First-principles data

When the Ru<sub>Pd</sub> defect in Al<sub>2</sub>Pd (No. 225) (1 in every 16 substituted) is calculated with GGA-PBEsol (remark: doubtful), the substitutional energy is 1.16 eV.
We ran HISS on the (100) surface of Sr2Ag2Ga (C2/c) (15.0 Å film) (remark: doubtful: it includes the strain energy of another functional's geometry) and found that its surface energy per unit area is 0.53 J/m².
We ran HSE on the H<sub>i</sub><sup>0</sup> defect in Sn<sub>2</sub>Pb<sub>3</sub>S<sub>5</sub> (No. 71) (30-atom cell, chemical potentials of the pure elements) (remark: doubtful: it includes the strain energy of another functional's geometry) and found that its defect formation enthalpy ΔH<sub>f</sub> is 1.37 eV.
We ran HSE12+SOC on CdPb<sub>3</sub>S<sub>4</sub> (No. 44) and found that its calculated bandgap energy is 1.29 eV.
We ran GGA-PBEsol on Al<sub>4</sub>PbV<sub>7</sub>C<sub>4</sub> (No. 8) (near pair) and found that its DOS near E<sub>F</sub> (about ±0.4 eV) is 0.522 states/eV per atom.
When Hg substituting for In (site 2 of 4) in In7AsSb6 (I-4m2) (1 in 14) is calculated with GGA-PBEsol, the substitutional energy is 0.62 eV.
When the P<sub>N</sub> defect in K<sub>3</sub>N (No. 193) (1 in every 6 substituted) is calculated with r²SCAN, the a-axis lattice constant is 7.576 Å, the lattice parameter c is 7.655 Å, the mean dopant–neighbour distance over the 6 closest atoms is 3.133 Å and the lattice volume change on a per-atom basis is 1.783 %.
When NiBaO2 (Cmcm, no. 63) is calculated with HSE, the calculated smallest direct gap is 2.678 eV.
We ran PBEsol0 on Tl<sub>2</sub>YLaS<sub>4</sub> (No. 10) and found that its calculated widest band gap in the vicinity of the Fermi level is 2.789 eV and its calculated energy of the lowest unoccupied state relative to the highest occupied state is 2.789 eV.
We ran r²SCAN on HgGa<sub>7</sub>P<sub>4</sub>As<sub>4</sub> (No. 1) (near pair) and found that its a-axis lattice constant is 9.599 Å, its unit cell dimension b is 9.597 Å, its lattice parameter c is 9.593 Å and its closest separation of the Hg atom pair is 3.109 Å.
When the v<sub>Rh</sub><sup>0</sup> defect (site 3 of 3) in CuRh<sub>4</sub>Sr<sub>2</sub>Sb<sub>3</sub> (No. 115) (30-atom cell, chemical potentials of the pure elements) is calculated with SevenNet-l3i5 (machine-learned potential), the defect formation enthalpy ΔH<sub>f</sub> is 0.44 eV.
We ran r2SCAN+rVV10 on a neutral Cd vacancy (site 1 of 5) in Cd5Zn2Se3Te4 (R3m) (42-atom cell) and found that its calculated widest band gap in the vicinity of the Fermi level is 1.129 eV and its calculated energy of the lowest unoccupied state relative to the highest occupied state is 0.000 eV.
When Au substituting for Al (15-fold site) in Fe3Al2Si3 (P-1) (1 in 8) is calculated with B3PW91 (remark: doubtful: the step to a band edge, which was taken from another method's bands, may not hold here), the calculated widest band gap in the vicinity of the Fermi level is 0.234 eV and the calculated energy of the lowest unoccupied state relative to the highest occupied state is 0.000 eV. In the lab, undoped Fe3Al2Si3 (P-1) shows a band gap of 0.18 eV (polycrystal, Arrhenius plot of resistivity).
When Nb substituting for Co in C15 TaCo2 (Fd-3m) (1 in 16) is calculated with OFR2 (remark: doubtful: it includes the strain energy of another functional's geometry), the substitutional energy is 0.76 eV.
We ran GGA-PBEsol on RbI3 (Pnma) and found that its calculated smallest direct gap is 1.879 eV.
When NiSiP<sub>2</sub>(11-20) (No. 156) (5.2 Å thick film) is calculated with DFT-LDA, the electron work function is 5.15 eV.
We ran GGA-PBEsol on Ga<sub>2</sub>In<sub>3</sub>As<sub>3</sub>Sb<sub>2</sub>(100) (No. 44) (8.6 Å thick film) and found that its surface energy per unit area is 0.47 J/m².
When corundum-type In2O3 (R-3c) is calculated with DFT-LDA, the calculated widest band gap in the vicinity of the Fermi level is 1.095 eV and the calculated energy of the lowest unoccupied state relative to the highest occupied state is 1.095 eV. Measurements on it find an optical gap of 3.7 eV (corundum (α)).
When AlV<sub>3</sub>(110) (No. 123) (10.8 Å thick film) is calculated with HSE (remark: doubtful: it includes the strain energy of another functional's geometry), the surface energy per unit area is 2.60 J/m².
We ran HSE03 on VCs<sub>2</sub>F<sub>4</sub>(100) (No. 139) (8.5 Å thick film) (remark: not the ground state) and found that its conduction band minimum below the vacuum level is 0.74 eV.
When La2CuZn4Al3 (P-4m2) is calculated with r2SCAN+rVV10, the DOS near E<sub>F</sub> (about ±0.4 eV) is 0.454 states/eV per atom.
When the v<sub>S</sub><sup>0</sup> defect (site 4 of 4) in MnS<sub>2</sub> (No. 6) (Mn-rich limit, 24-atom supercell) is calculated with vdW-DF2 (remark: doubtful: it includes the strain energy of another functional's geometry), the defect formation enthalpy ΔH<sub>f</sub> is 0.20 eV.
We ran HSE on the Pd<sub>Sn</sub> defect in kesterite SnZnCu<sub>2</sub>Se<sub>4</sub> (1 in every 4 substituted) (remark: doubtful: it includes the strain energy of another functional's geometry) and found that its substitutional energy is 2.20 eV.
We ran GGA-PBEsol on a film with its surfaces parallel to the (110) planes of InPdPtY (≈12 Å thick, In → Al substitution at the outermost In sites) (remark: doubtful) and found that its DOS near E<sub>F</sub> (about ±0.2 eV) is 0.589 states/eV per atom.